Simulation summary

1. tetragonal BaZnO [P4/nmm, #129]: r²SCAN volume per atom 20.1 Å^3/atom
2. rhombohedral Mg2FeRuO6 (01-12) [R3, #146]: r2SCAN+U (remark: may be polar) E_surf 1.60 J/m²
3. orthorhombic GeIr2O7 [C222_1, #20]: r2SCAN+rVV10 volume per atom 10.5 Å^3/atom
4. tetragonal Mn4Pt2Zn2C [P4/mmm, #123]: r²SCAN site magnetic moment (max.) 3.43 μB, saturation magnetization 0.00 T, magnitude of the spin polarization at the Fermi level 0.00 %, ferromagnetic stabilization energy relative to the lowest competing magnetic order -25 meV per magnetic atom
5. tetragonal MgSi2Se5 [I-4m2, #119]: r2SCAN+rVV10 magnetic moment per atom 0.00 Bohr magnetons per atom
6. alpha-BiFeO3: r2SCAN+U+rVV10 site magnetic moment (max.) 3.89 μB, saturation magnetization 0.00 T, ferromagnetic stabilization energy relative to the lowest competing magnetic order -218 meV per magnetic atom; vs experiment: ordered moment 3.9 μB (for Fe, give or take 0.2, including the spin that spreads onto neighbouring oxygen, at 5 K, by inelastic neutron scattering, on a single crystal); BiFeO3 (R3c): saturation magnetisation 0.01488 T (film, 298 K, weak ferromagnetism, maximum field 2387 kA/m)
7. LuCoC [P21/c], (100) surface, no spin: r²SCAN E_vac − E_F 2.51 eV
8. hexagonal Ti4MnC3 [P6_3/mmc, #194]: r²SCAN G 112 GPa, elastic modulus (E) 265 GPa